| formula | space group | case | lab value | method | result |
|---|---|---|---|---|---|
| GeSb4Se4 | P-3m1 | - | - | r²SCAN+D4 | ρ 5.87 g/cm³; signed distance to the hull of all other phases (positive above) 39 meV/atom; DOS(EF) 0.01 per eV per atom |
| Pb2AsO3Cl | R3 | - | - | HSE06+D3 | formation energy per atom -1.2 eV/atom |
| Gd3Fe2Co9Ni4 | P6/mmm | - | - | DFT (r2SCAN) | ρ 8.93 g/cm³; signed distance to the hull of all other phases (positive above) 67 meV/atom; cohesive energy (E_coh) 4.71 eV/atom; DOS(EF) 0.75 per eV per atom |
| Li5SeBr3 | P3m1 | - | - | DFT (PBE) | formation energy per atom -1.5 eV/atom |
| Ta4V5Al3 | Amm2 | - | - | DFT (r2SCAN) | mean atomic volume 15 Å³ per atom |
| Ni6Sb2O11 | P-1 | - | - | r²SCAN+U | formation energy per atom -1.3 eV/atom |
| LuOCl | Pmmn | - | - | hybrid DFT (HSE06) | theoretical direct band gap 6.69 eV; ρ 5.43 g/cm³ |
| CaLaW4Si4C2 | P4/mmm | - | - | DFT (r2SCAN) | formation energy per atom -0.3 eV/atom |
| Ag2BaGeS4 | I-42m | - | - | r²SCAN+rVV10 | net magnetic moment μ 0.0 μB/atom |
| LiAuF2 | P42/mcm | - | - | hybrid DFT (HSE06) | theoretical direct band gap 2.31 eV |
| BaB2O4 | Pbcn | - | BaB2O4 (R3c): volume 13.87 Å³/atom (298 K, diffraction) | DFT (r2SCAN) | mean atomic volume 14 Å³ per atom |
| KOs2O6 | I4122 | - | KOs2O6 (Fd-3m): volume 14.25 Å³/atom (diffraction) | r²SCAN+rVV10 | mean atomic volume 14 Å³ per atom |
| La9Hg3N4 | P4/mmm | non-spin-polarized | - | DFT (r2SCAN) | formation energy per atom -0.9 eV/atom |
| AgClF4 | I4/mcm | - | - | DFT (r2SCAN) | mean atomic volume 14 Å³ per atom |
| Ir2TaSi | Pnma | - | - | DFT (r2SCAN) | formation energy per atom -0.7 eV/atom |
| AcTiO3 | R-3m | - | - | r²SCAN+U | mean atomic volume 13 Å³ per atom |